Calculated properties

At the PBEsol level, intermetallic Ag5NiSn2 in Pmm2, #25 shows a density of states within about 0.2 eV of the Fermi level of 0.364 states/eV per atom.
According to PBE, Pd in Fm-3m has an elastic constant C44 of 64.88 GPa, a Poisson's ratio (Hill average) of 0.380, a longitudinal speed of sound in a polycrystal of 4.435 km/s, a transverse speed of sound in a polycrystal of 1.951 km/s and an elastic Debye temperature of 264.0 K. When it is measured, the C44 is 71.7 GPa (at room temperature, on a single crystal), the Poisson's ratio is 0.375, the longitudinal speed of sound is 4.68 km/s, the transverse speed of sound is 1900 m/s, or 1.9 km/s (fcc) and the Debye temperature is 275 K (fcc, 298 K, calorimetric).
According to PBE, the hafnium molybdenum nitride HfMoN2 in P-3m1, #164 (+0.8% (11-20) biaxial strain) has a density of states within about 0.2 eV of the Fermi level of 0.284 states/eV per atom, a mean Fermi velocity of 3.665 10⁵ m/s, an energy relative to the unstrained cell of 2.687 meV/atom and a mean in-plane stress, positive in tension of 5.006 GPa.
At the LDA level, NaCuCl2 in P3m1 shows an energy of formation of -1.22 eV/atom.
According to SevenNet-l3i5 (machine-learned potential), the magnesium cadmium zinc oxide Mg3CdZn2O6 in P3m1, #156 has a lowest optical phonon at the zone centre (negative if imaginary) of 45.03 cm⁻¹.
At the EAM (force field) level, intermetallic Fe3AuNi8 in Pmmm, #47 shows a volume of 11.6 Å³/atom.
According to GW (G0W0@PBE), ordered Sc0.5In0.5N in R-3m, #166 (uniaxial strain ∥ [0001]: +3%) has a calculated smallest direct gap of 2.694 eV.
At the PET-MAD-S 1.6 (machine-learned potential) level, VW2CN2 in Cm, #8 shows an energy of formation of -0.62 eV/atom.
According to PBE, CoPt3GeSi3 in Pm (remark: without LO-TO splitting) has a top optical phonon of 435 cm-1.
At the optB88-vdW level, La3ScAg4 in Im-3m shows a density of states at the Fermi level of 0.908 states/eV per atom.
According to r²SCAN, Li6FeB4O10 in P-1, #2 has a net moment of 0.19 μB/atom.
According to HSE06@PBE, In3GaS6 in R3 (-0.75% uniaxial strain along [11-20]) has a calculated smallest direct gap of 1.199 eV.
At the r²SCAN level, cubic perovskite CaSnO3 in Pm-3m shows a volume of 13.0 Å³/atom. In experiments on CaSnO3 (Pm-3m), the volume is 10.97 Å³/atom (diffraction).
At the PBE level, MgZnO2 in R3m (+1% biaxial strain in the (0001) plane) (remark: without LO-TO splitting) shows a top optical phonon of 521 cm-1.
According to EAM (force field), intermetallic TaW4Mo3 in Cmmm, #65 (uniaxial strain ∥ [010]: +2%, transverse dimensions constant) has an energy relative to the unstrained cell of 8.883 meV/atom and a uniaxial stress, positive in tension of 8.711 GPa.
According to WC, LaLuAl2O6 in Imm2 has a volume of 10.5 Å³/atom.